Simulation summary

Calculations on h-BN-type MgO(10-10) surface (12.2 Å film) with HSE yield a VBM depth below vacuum of 6.4 eV. When MgO (Fm-3m) is measured, the ionisation energy is 9.1 eV (UPS). Calculations on ordered Ta0.5Nb0.5VO5 (space group Amm2, #38) with WC (remark: doubtful: the cell and its end members may not have kept one structure) yield an energy of mixing ΔE_mix (reference states: Ta3NbO10 and V3NbO10, both in space group Amm2) of 11.37 meV per atom. Calculations on MgZn5S4Te2 (space group P3m1, #156) with PBEsol+U yield a calculated E_gap (HOMO-LUMO) of 0.151 eV. With rev-vdW-DF2, we obtain for GeBiSbTe4 (space group R3m) (remark: doubtful: it includes the strain energy of another functional's geometry) an enthalpy of formation of -0.1 eV per atom. Calculations on rock-salt TiC(001) surface (6.4 Å film) with GGA-PBE yield a work function of 4.5 eV. Experiment gives it a work function of 3.8 eV ((001) face, experiment quoted from Oshima et al.). Calculations on ScCu2InO4(010) surface (space group C2/m, #12) (8.1 Å film) with HSE yield a VBM depth below vacuum of 4.9 eV. With GGA-PBE, we obtain for YIrCoSi2 (space group I-4m2, #119) a mean density of states in a window of roughly ±0.4 eV centred on EF of 0.464 states/eV per atom. Calculations on the neutral Te self-interstitial (Te_i) in GeBi4Te7 (space group P-3m1, #164) (36-atom cell) with rVV10 yield a maximum change in position of a host atom of 1.085 Å.